Simulation summary

compound  space group  measured  theory  remark  highest-frequency Γ mode without LO–TO splitting [cm^-1]
rhombohedral Sr6InCr(BO3)6  No. 148  -  r2SCAN+U  without LO-TO splitting  1319
rhombohedral Mg2GaCr3S8  No. 166  -  r²SCAN  without LO-TO splitting  387
InTe2  C2/m  -  r2SCAN+rVV10  has imaginary modes; without LO-TO splitting  176
monoclinic Ba3Sn2S7  No. 14  -  r2SCAN+rVV10  without LO-TO splitting  406
triclinic Sr2La2MgTi3O12  No. 1  -  r²SCAN  without LO-TO splitting  783
AgMgAsO4  I-4  -  r²SCAN  without LO-TO splitting  849
RhSnS  P21/c  -  r²SCAN  without LO-TO splitting  392
PtAsS4  C2/m  -  r2SCAN+rVV10  without LO-TO splitting  352
orthorhombic MnGaF5·2H2O  No. 74  -  r2SCAN+U  without LO-TO splitting  3628
orthorhombic Sr2Cu2O5  No. 55  -  r²SCAN  without LO-TO splitting  575
NiPt3Si4  P21/m  -  r²SCAN  without LO-TO splitting  440
gamma-Na2BeF4  No. 62  -  r²SCAN  without LO-TO splitting  861
cadmium thiogallate (CdGa2S4)  -  highest zone-centre phonon = 367 cm⁻¹ (infrared reflectivity)  r²SCAN  without LO-TO splitting  363
monoclinic CaLaF5  No. 15  -  r²SCAN  has imaginary modes; without LO-TO splitting  432
triclinic Cu2Mg(PO4)2  No. 1  -  r²SCAN  without LO-TO splitting  1131
Sr2MnNbO6  C2/m  -  r2SCAN+U  has imaginary modes; without LO-TO splitting  824